Computed values

Compound	Symmetry	Case	measured	Theory	Remark	Result
monoclinic Ba2SrCoV2F14	C2/c, no. 15	-	-	r2SCAN+U	-	V/N 14 A^3/atom
Ba4PtZn3	Pmm2	-	-	r2SCAN meta-GGA	-	total magnetic moment per atom 0.0 μB per atom
La3Pt4In7	C2/m	-	-	r2SCAN meta-GGA	-	mean interband contribution to Im ε between 800 and 2500 nm 49.0; average 700–1350 nm optical absorption per particle volume for a small spherical nanoparticle in water 4.4 μm² per μm³; average 400–700 nm optical absorption per particle volume for a small spherical nanoparticle in water 19.8 μm² per μm³
tetragonal Cu2BeSnTe4	I-4, no. 82	-	-	r2SCAN+rVV10	-	ΔH_f -0.2 eV per atom
CuAsO4	C2/c	-	-	DD-r2SCANH with spin-orbit coupling	-	DD-r2SCANH minimum direct gap minus fundamental gap 0.00 eV
orthorhombic Sr2CaRh	Cmcm, no. 63	-	-	r2SCAN meta-GGA	-	λ × mean-squared phonon energy 20.9 meV²; r2SCAN logarithmically averaged phonon energy ħω_log, with the spin-orbit coupling correction if any 8.2 meV
monoclinic ZnN4H8Cl2	C2/m, no. 12	-	-	HSE06 hybrid DFT	-	computed bandgap 6.4 eV
orthorhombic Ag4Au5Ga2	Pbam, no. 55	-	-	Meep, on r2SCAN	-	wire grid polarizer contrast ratio at 193 nm 14.7 dB; wire-grid transmittance T at λ = 193 nm 25 %
triclinic Sn(PO4)(OH)	P-1, no. 2	-	-	r2SCANh, of the electrons alone, at long wavelengths	-	optical birefringence 0.043; real part of the refractive index 1.653
NaHf3N4	P63/mmc	-	-	r2SCAN meta-GGA	-	volumetric mass density 10.32 g cm⁻³; E_hull (compound itself excluded from the hull) 33 meV atom⁻¹; atomisation energy per atom 6.61 eV per atom; DOS at E_F 0.15 per eV per atom
Ga2GeTe	I-42d	-	-	G0W0 with spin-orbit coupling	-	computed bandgap 0.8 eV
orthorhombic AgSbTe(100) surface	Pnma, no. 62	-	-	r2SCAN meta-GGA	-	E_vac − E_F 4.5 eV
Lu3Os3Ga8Sb	Pm-3m	temperature: 300, mass of: Lu, mass: 45.0	-	Boltzmann equation in the hybrid HSE06, with Lu's mass set to 45	-	mean relative phonon linewidth at 300 K (BTE, HSE06, one element's mass changed) 1.95 %; relative coherence contribution to the lattice thermal conductivity at 300 K (BTE, HSE06, mass of one element modified) 8.98 %; relative contribution of four-phonon processes to the scattering of heat-carrying modes at 300 K, from the HSE06 Boltzmann transport equation with the atomic mass of one element modified 5.1 %; 50% heat accumulation mean free path Λ_50 at 300 K from the Boltzmann transport equation (HSE06, mass substitution on one element) 26.9 nm
KMnBr3	Pnma	-	-	r2SCAN+U+rVV10	-	degree of cancellation of the positive thermal expansivity contribution by negative-γ phonon modes at T = 300 K (Hubbard-corrected r2SCAN) 0.00 %; Young's modulus times the squared mean linear thermal expansion coefficient at 300 K from dispersion-corrected r2SCAN+U 28.4 J/(m³ K²)
cubic perovskite BaRuO3	Pm-3m	-	-	r2SCAN meta-GGA	-	rigidity modulus 100 GPa; E 252 GPa
rhombohedral NaInS2	R-3m, no. 166	-	-	r2SCAN meta-GGA	-	ΔH_f -1.1 eV per atom
rhombohedral CdAlSbTe	R3m, no. 160	temperature: 300, mass of: Cd, mass: 21.1	-	Boltzmann equation in r2SCAN+rVV10, with Cd's mass set to 21.1	-	coherence fraction κ_C/(κ_P + κ_C) at 300 K from r2SCAN BTE calculations with one element's mass modified 0.48 %; four-phonon contribution to the total scattering rate of heat-carrying phonons at 300 K with one element's mass modified (BTE, r2SCAN) 17.8 %; Λ_50 at 300 K (phonon BTE, r2SCAN, mass of one element changed) 94.8 nm; κ_L along a at 300 K (BTE, r2SCAN, one element's mass modified) 12.14 W/m-K; phonon thermal conductivity along the b axis at T = 300 K from r²SCAN Boltzmann transport calculations with the mass of one atomic species modified 12.14 W/m-K; κ_ph ∥ c (300 K, phonon BTE, DFT-r2SCAN, modified mass for one element) 10.54 W/m-K
tetragonal NaPb4S5(310) surface	I4/m, no. 87	-	-	r2SCAN+rVV10	-	surface energy per unit area 0.4 J/m2
rhombohedral Mg3MoO6	R-3, no. 148	-	-	MPB, on r2SCAN with the gap of HSE06	-	min. wavelength for anomalous dispersion (negative β_2) in a waveguide 799 nm
epsilon-Bi2O3	Pccn	-	-	HSE06 with independent particles	-	HSE06 Abbe number 19.2; HSE06 high-frequency dielectric constant in the independent-particle approximation 4.75; HSE06 absorption coefficient at 248 nm 36.57 per μm
B8 magnesium telluride	-	-	MgTe (P63mc): volume = 33.00 Å³/atom (diffraction)	r2SCAN+rVV10	-	V/N 26 A^3/atom
Aurivillius-phase strontium bismuth titanate	Cmc21, no. 36	-	-	r2SCAN+rVV10	-	incompressibility 97 GPa
Cu	Fm-3m	(331) surface	Cu (Fm-3m): work function = 4.48 eV (approximate, photoelectric threshold)	r2SCAN meta-GGA	-	E_vac − E_F 4.5 eV
cubic ScZr3N	Pm-3m, no. 221	-	-	r2SCAN, for the best-conducting or the mean polarisation	above a zero of ε1 at 1.81 eV that is too damped to count	energy of the lowest-lying plasmon mode for the most conducting or the mean polarization 6.83 eV
tetragonal Zr5In4Al	P4/m, no. 83	-	-	r2SCAN meta-GGA	-	ΔH_f -0.4 eV per atom
orthorhombic bismuth(III) selenide	Pnma, no. 62	-	-	strained cells' levels (r2SCAN, without spin-orbit coupling)	-	hole deformation potential Ξ_h 1.8 eV
orthorhombic MnIrO4	Cmmm, no. 65	-	-	r2SCAN meta-GGA	-	ΔH_f -1.4 eV per atom
monoclinic Ge(TeO3)2	P21/c, no. 14	-	-	r2SCANh	-	computed bandgap 5.3 eV
tetragonal HgCd4S5	I-4m2, no. 119	temperature: 300, mass of: Hg, mass: 112.4	-	Boltzmann equation in r2SCAN, with Hg's mass set to 112.4	-	average lattice thermal conductivity at 300 K (BTE, r2SCAN) with the atomic mass of one element changed 3.10 W/m-K; r2SCAN Boltzmann-transport lattice thermal conductivity κ_l along the best-conducting direction at 300 K after mass substitution on one element 3.40 W/m-K; minimum over directions of the lattice thermal conductivity κ_l at 300 K from r2SCAN Boltzmann transport with mass substitution on one element 2.49 W/m-K; lattice thermal conductivity anisotropy κ_max/κ_min at 300 K with one element's mass changed (BTE, r2SCAN) 1.37; direction-averaged κ_L at 300 K without isotope scattering (r2SCAN phonon BTE, modified atomic mass for one element) 3.16 W/m-K; mean relative phonon linewidth at 300 K (BTE, r2SCAN, one element's mass changed) 2.06 %
rhombohedral Sc2PbS(10-14) surface	R-3m, no. 166	-	-	r2SCAN meta-GGA	-	surface energy per unit area 0.6 J/m2
hexagonal Ba4Nb2O9	P-62m, no. 189	-	-	r2SCAN meta-GGA	-	volumetric mass density 5.61 g cm⁻³; atomisation energy per atom 6.24 eV per atom
Zr2Be2Tl	Cmmm	-	-	Ziman's formula (on r2SCAN's electron-phonon coupling, with PBEsol's spin-orbit correction)	-	relative increase in electron-phonon resistivity with temperature at 300 K in r²SCAN (spin-orbit correction included, if any) 0.399 % per K